First-principles data

compound  space group  system  theory  vacuum work function [eV]  experimental value
LuNi2B2C  I4/mmm  (100) surface, 5.1 Å film  DFT-LDA  4.5  -
Pd  Fm-3m  (001) surface, 9.8 Å film  GGA-PBE  5.1  Pd (fcc, Fm-3m): work function = 5.12 eV
cubic TaNb3  Fm-3m  (110) facet, 11.7 Å thin film  GGA-PBE  4.6  -
WMo  Pmmm  (001) surface, 15.6 Å film  GGA-PBE  4.6  -
orthorhombic NiFe  Pmmn  (100) facet, 5.0 Å thin film  r2SCAN meta-GGA  4.2  -
monoclinic HfTaSe4  C2/m  atomically thin sheet, 1L nanosheet  r2SCAN+SOC  4.8  -
γ-TiAl  P4/mmm  (110) facet, 6.0 Å thin film  GGA-PBE  4.0  -
rutile MoO2  -  (100) facet, 7.0 Å thin film  optB88-vdW  4.9  MoO2 (P21/c): work function = 5.9 eV (photoemission spectroscopy)
Au  Fm-3m  (110) surface, 4.3 Å film  GGA-PBE  5.1  work function = 5.37 eV (fcc, (110) face)
rhombohedral RuIr  R-3m  (11-20) facet, 6.7 Å thin film  GGA-PBEsol  4.6  -
FeRh  -  (110) slab, ~10 Å thick  revPBE  4.7  -
WC-type NbN  P-6m2  (11-20) facet, 5.9 Å thin film  GGA-PBEsol  4.1  NbN (phase not stated): work function = 3.92 eV